Simulation summary

PET-OMat-S (machine-learned potential) predicts that WMoO₆ (space group P4/nmm, No. 129) has an average volume per atom of 14.3 Å^3/atom. DFT-PBEsol gives LaGe₂TaO₈ (space group I-4m2, No. 119) (remark: doubtful) a harmonic mean of the directional hole effective masses of 0.834 m_e. PBEsol+D3(BJ) gives 2H-CuAlO₂ (ε_biax = +2.4% in the (0001) plane) an average volume per atom of 10.1 Å^3/atom. Measurements on unstrained CuAlO2 (P63/mmc) find a volume of 9.99 Å³/atom (diffraction). DFT-PBEsol predicts that FeOsBi₂I₂ (space group P2/m, No. 10) (ε_biax = +3% in the (100) plane) has a computed electronic band gap of 0.00 eV.